TaRh3 (space group R-3m, no. 166) by PBEsol+SOC => density of electronic states g(E) within roughly 0.4 eV on either side of the Fermi level 0.606 states/eV per atom
CrB-type ScSi (space group Cmcm) by LDA => density of electronic states g(E) within roughly 0.4 eV on either side of the Fermi level 0.525 states/eV per atom
anti-CdI2-type Ti2O (space group P-3m1), Au substituting for Ti, 25% Au by r2SCAN+D3(BJ)-ATM => density of electronic states g(E) within roughly 0.4 eV on either side of the Fermi level 0.591 states/eV per atom
Y3Sc2 (space group R-3m, no. 166), neutral Sc vacancy, 35 atoms per supercell by HSE06 => density of electronic states g(E) within roughly 0.4 eV on either side of the Fermi level 1.325 states/eV per atom
Ge3Bi2S6 (space group R3m, no. 160), neutral S vacancy (site 1 of 6), 33 atoms per supercell by r2SCAN+SOC => density of electronic states g(E) within roughly 0.4 eV on either side of the Fermi level 0.227 states/eV per atom
Hf2ZrSeTe5 (space group P3m1, no. 156), substitutional Nb on the Hf site (next to 6 Te), 1/8 substitution by HISS => density of electronic states g(E) within roughly 0.4 eV on either side of the Fermi level 0.182 states/eV per atom
Ru5Ni3 (space group P-6m2, no. 187), substitutional Ag on the Ru site (site 2 of 3), 5% Ag doping by OFR2 => density of electronic states g(E) within roughly 0.4 eV on either side of the Fermi level 1.260 states/eV per atom
YCu2Ga2 (space group I4/mmm, no. 139), neutral Cu vacancy, 25 atoms per supercell by LDA => density of electronic states g(E) within roughly 0.4 eV on either side of the Fermi level 0.537 states/eV per atom
Nb2Pd9Sb (space group P4/mmm) by r2SCAN => density of electronic states g(E) within roughly 0.4 eV on either side of the Fermi level 0.642 states/eV per atom
Sc2SbBi (space group P63/mmc, no. 194), substitutional Ti on the Sc site, 1/16 substitution by HSE06 (remark: doubtful: a missing or small moment may come from starting with too little spin, or none) => density of electronic states g(E) within roughly 0.4 eV on either side of the Fermi level 0.251 states/eV per atom
L10 TiAl, substitutional Fe on the Al site, 6.25% Fe doping by r2SCAN+rVV10 (remark: doubtful: the cells may be in different spin or electronic states, so their differences needn't come from the stated change) => density of electronic states g(E) within roughly 0.4 eV on either side of the Fermi level 0.792 states/eV per atom
Pd12InSb3 (space group P4/mmm, no. 123) by LDA (VWN) => density of electronic states g(E) within roughly 0.4 eV on either side of the Fermi level 0.480 states/eV per atom
InGaNAs (space group Pmm2, no. 25), neutral native Ga interstitial, 32 atoms per supercell by PBEsol => density of electronic states g(E) within roughly 0.4 eV on either side of the Fermi level 0.157 states/eV per atom
orthorhombic LaVO3 by vdW-DF-cx (remark: not the ground state) => density of electronic states g(E) within roughly 0.4 eV on either side of the Fermi level 0.489 states/eV per atom, spin polarization near the Fermi level 86.95 %, maximum site-projected spin moment 1.673 Bohr magnetons [expt.: ordered moment 1.3 μB (for V, roughly, by neutron scattering)]
Ag3Sn (space group I4/mmm, no. 139) by r2SCAN+SOC => density of electronic states g(E) within roughly 0.4 eV on either side of the Fermi level 0.267 states/eV per atom
ScPdAuAg (space group I-4m2, no. 119), neutral Ag vacancy, 32 atoms per supercell by HSEsol => density of electronic states g(E) within roughly 0.4 eV on either side of the Fermi level 0.355 states/eV per atom
Pd3Cu2In (space group Cmmm, no. 65) by PBEsol => density of electronic states g(E) within roughly 0.4 eV on either side of the Fermi level 0.294 states/eV per atom, modulus of rigidity (Hill average) 53.42 GPa, VRH-averaged elastic modulus E 145.0 GPa, Poisson's ratio ν_H in the Hill approximation 0.357, polycrystalline longitudinal sound velocity 4.701 km/s, polycrystalline transverse sound velocity 2.216 km/s
Y4Au3Al (space group Pmm2, no. 25) by HISS => density of electronic states g(E) within roughly 0.4 eV on either side of the Fermi level 0.596 states/eV per atom
Sc3NiGa2Al3 (space group P31m, no. 157), substitutional Cu on the Ga site, 1/6 substitution by mBEEF => density of electronic states g(E) within roughly 0.4 eV on either side of the Fermi level 0.365 states/eV per atom
Sr5Tl3 (space group Fmmm, no. 69), neutral Sr vacancy (site 1 of 3), 32 atoms per supercell by HSE06 => density of electronic states g(E) within roughly 0.4 eV on either side of the Fermi level 0.844 states/eV per atom
Y4AsSe3 (space group Pm-3m, no. 221), substitutional P on the Se site, 1/12 substitution by r2SCAN => density of electronic states g(E) within roughly 0.4 eV on either side of the Fermi level 0.407 states/eV per atom
Ti6TaSiC4 (space group P-6m2), neutral Ta vacancy, 48-atom cell by PBEsol => density of electronic states g(E) within roughly 0.4 eV on either side of the Fermi level 0.407 states/eV per atom
RbIn4 (space group I4/mmm, no. 139), neutral In vacancy (4-fold site), 25 atoms per supercell by HISS => density of electronic states g(E) within roughly 0.4 eV on either side of the Fermi level 0.317 states/eV per atom
AuCu2 (space group P63/mmc, no. 194), neutral Cu vacancy (12-fold site), 36 atoms per supercell by PBEsol => density of electronic states g(E) within roughly 0.4 eV on either side of the Fermi level 0.320 states/eV per atom